When GaHg$_2$NaS$_4$ (C2) is calculated with DFT (PBEsol), the calculated density is 5.329 g/cm3 and the mean nearest-neighbor separation is 2.400 angstrom.
When Ti2ReSSe5 (Cm) is calculated with r²SCAN+D3(BJ), the calculated density is 6.366 g/cm3, the mean nearest-neighbor separation is 2.456 angstrom, the unit-cell parameter a is 5.807 angstrom, the lattice parameter b is 10.10 angstrom, the unit-cell parameter c is 6.575 angstrom and the ∠(a, c) of the conventional cell is 106.5 °.
When MgSbS$_2$I (C2/m) is calculated with hybrid DFT (HSE06), the calculated density is 4.381 g/cm3, the mean nearest-neighbor separation is 2.585 angstrom, the unit-cell parameter a is 13.15 angstrom, the lattice parameter b is 3.925 angstrom, the unit-cell parameter c is 9.915 angstrom and the ∠(a, c) of the conventional cell is 92.76 °.
We ran DFT (r2SCAN) on ordered PbS$_{0.5}$Te$_{0.5}$ (R$\bar{3}$m) and found that its calculated density is 7.808 g/cm3, its mean nearest-neighbor separation is 3.076 angstrom, its unit-cell parameter a is 4.423 angstrom, its unit-cell parameter c is 21.62 angstrom and its minimum pair distance r$_{min}$ around Pb sites is 3.023 angstrom.
We ran hybrid DFT (HSE06) on ordered Mg$_{0.2}$Zn$_{0.8}$S$_{0.6}$Se$_{0.4}$ (Imm2) and found that its calculated density is 4.121 g/cm3, its mean nearest-neighbor separation is 2.394 angstrom, its unit-cell parameter a is 3.939 angstrom, its lattice parameter b is 3.950 angstrom, its unit-cell parameter c is 27.97 angstrom and its mean bond length between the Mg site and its 4 nearest neighbours is 2.491 angstrom.
When Ga$_3$B$_5$N$_5$As$_3$ (P3m1) is calculated with r²SCAN+rVV10, the calculated density is 4.963 g/cm3, the mean nearest-neighbor separation is 1.915 angstrom, the unit-cell parameter a is 2.828 angstrom, the unit-cell parameter c is 26.96 angstrom and the average distance from the Ga site to the atoms in its nearest-neighbour shell is 2.480 angstrom.
We ran DFT (r2SCAN) on Fe$_8$PtCo$_2$ (C2/m) and found that its calculated density is 9.512 g/cm3, its mean nearest-neighbor separation is 2.458 angstrom, its unit-cell parameter a is 11.94 angstrom, its lattice parameter b is 4.079 angstrom, its unit-cell parameter c is 6.314 angstrom and its ∠(a, c) of the conventional cell is 120.4 °.
We ran r²SCAN+rVV10 on SnC$_2$N$_2$Se$_2$ (P$\bar{1}$) and found that its calculated density is 3.713 g/cm3, its mean nearest-neighbor separation is 1.494 angstrom, its unit-cell parameter a is 5.011 angstrom, its lattice parameter b is 5.814 angstrom, its unit-cell parameter c is 10.37 angstrom and its average distance from the Se site to the atoms in its nearest-neighbour shell is 1.777 angstrom.
When Heusler SnFe$_2$Ti (Fm$\bar{3}$m) is calculated with DFT (r2SCAN), the calculated density is 8.576 g/cm3, the mean nearest-neighbor separation is 2.596 angstrom, the unit-cell parameter a is 5.996 angstrom and the mean bond length between the Sn site and its 8 nearest neighbours is 2.596 angstrom. Experimentally, it has a = 6.065 Å (L2_1 full Heusler, 300 K, synchrotron powder XRD).
We ran DFT (PBEsol) on MnHgTe$_2$ (P3m1) (remark: not the ground state) and found that its calculated density is 6.571 g/cm3, its mean nearest-neighbor separation is 2.721 angstrom, its unit-cell parameter a is 4.518 angstrom, its unit-cell parameter c is 7.300 angstrom and its mean bond length between the Mn site and its 4 nearest neighbours is 2.705 angstrom.
When YZn$_2$SrTe$_4$ (P2/m) is calculated with DFT (r2SCAN), the calculated density is 5.699 g/cm3, the mean nearest-neighbor separation is 2.995 angstrom, the unit-cell parameter a is 7.661 angstrom, the lattice parameter b is 4.232 angstrom, the unit-cell parameter c is 7.862 angstrom and the ∠(a, c) of the conventional cell is 110.8 °.
We ran DFT (r2SCAN) on CoFeY$_2$Ge$_4$ (C2) (C2 order) and found that its calculated density is 6.857 g/cm3, its mean nearest-neighbor separation is 2.479 angstrom, its unit-cell parameter a is 9.238 angstrom, its lattice parameter b is 16.47 angstrom, its unit-cell parameter c is 5.868 angstrom and its ∠(a, c) of the conventional cell is 108.4 °.
When ScYLi$_2$S$_4$ (P2/m) is calculated with DFT (PBEsol), the calculated density is 3.096 g/cm3, the mean nearest-neighbor separation is 2.614 angstrom, the unit-cell parameter a is 6.423 angstrom, the lattice parameter b is 3.760 angstrom, the unit-cell parameter c is 6.512 angstrom and the ∠(a, c) of the conventional cell is 109.7 °.
We ran DFT (r2SCAN) on Ga$_2$Cu$_2$Ca$_2$Ba (R$\bar{3}$m) and found that its calculated density is 4.283 g/cm3, its mean nearest-neighbor separation is 2.816 angstrom, its unit-cell parameter a is 4.378 angstrom, its unit-cell parameter c is 33.92 angstrom and its mean bond length between the Cu site and its 3 nearest neighbours is 2.528 angstrom.
We ran DFT (r2SCAN) on RuTi$_4$ (I4/m) and found that its calculated density is 6.053 g/cm3, its mean nearest-neighbor separation is 2.631 angstrom, its unit-cell parameter a is 7.209 angstrom, its unit-cell parameter c is 3.089 angstrom and its mean bond length between the Ru site and its 8 nearest neighbours is 2.631 angstrom.
When CuO$_2$F (C222$_1$) is calculated with r²SCAN+D3(BJ), the calculated density is 4.643 g/cm3, the mean nearest-neighbor separation is 1.598 angstrom, the lattice parameter b is 6.283 angstrom, the unit-cell parameter c is 4.582 angstrom and the mean bond length between the Cu site and its 4 nearest neighbours is 1.884 angstrom.
When AgAuZnSiSe4 (I-4) is calculated with hybrid DFT (HSE06), the calculated density is 6.132 g/cm3, the mean nearest-neighbor separation is 2.406 angstrom, the unit-cell parameter a is 5.607 angstrom, the unit-cell parameter c is 12.30 angstrom and the mean bond length between the Se site and its 4 nearest neighbours is 2.515 angstrom.
When CdAl$_7$Ir$_2$Ca$_2$ (P2/m) is calculated with DFT (r2SCAN), the calculated density is 5.470 g/cm3, the mean nearest-neighbor separation is 2.605 angstrom, the unit-cell parameter a is 7.056 angstrom, the lattice parameter b is 4.058 angstrom, the unit-cell parameter c is 8.134 angstrom and the ∠(a, c) of the conventional cell is 93.33 °.
When ordered Cd$_{0.5}$Hg$_{0.25}$Zn$_{0.25}$Se (Pm) is calculated with DFT (r2SCAN), the calculated density is 6.101 g/cm3, the mean nearest-neighbor separation is 2.563 angstrom, the unit-cell parameter a is 6.986 angstrom, the lattice parameter b is 4.252 angstrom, the unit-cell parameter c is 7.393 angstrom and the ∠(a, c) of the conventional cell is 90.00 °.
We ran hybrid DFT (HSE06) on GaKCs$_2$F$_6$ (Fm$\bar{3}$m) (+3% uniaxial strain along [001]) and found that its calculated density is 4.286 g/cm3, its mean nearest-neighbor separation is 2.243 angstrom, its shortest bond length from Ga to its first coordination sphere is 1.911 angstrom, its first-shell Ga bond distance (max.) is 1.933 angstrom and its mean lateral strain ε$_{lat}$ is -0.672 %.
When Ni$_2$PdMn$_3$Fe$_6$ (P4/mmm) is calculated with DFT (PBEsol) (remark: doubtful), the calculated density is 9.142 g/cm3, the mean nearest-neighbor separation is 2.457 angstrom, the unit-cell parameter a is 2.492 angstrom, the unit-cell parameter c is 21.16 angstrom and the mean bond length between the Mn site and its 12 nearest neighbours is 2.464 angstrom.
We ran DFT (PBEsol) on β-NiMn and found that its calculated density is 7.989 g/cm3, its mean nearest-neighbor separation is 2.485 angstrom, its unit-cell parameter a is 2.869 angstrom and its mean bond length between the Ni site and its 8 nearest neighbours is 2.485 angstrom. Measurements on it find a = 2.98 Å (diffraction).
We ran DFT (r2SCAN) on Mo$_2$Ta (Fd$\bar{3}$m) and found that its calculated density is 12.14 g/cm3, its mean nearest-neighbor separation is 2.773 angstrom, its unit-cell parameter a is 7.416 angstrom and its mean bond length between the Mo site and its 6 nearest neighbours is 2.622 angstrom.
When Al$_6$VTa (Amm2) is calculated with DFT (r2SCAN), the calculated density is 5.427 g/cm3, the mean nearest-neighbor separation is 2.655 angstrom, the unit-cell parameter a is 8.382 angstrom, the lattice parameter b is 5.364 angstrom and the unit-cell parameter c is 16.08 angstrom.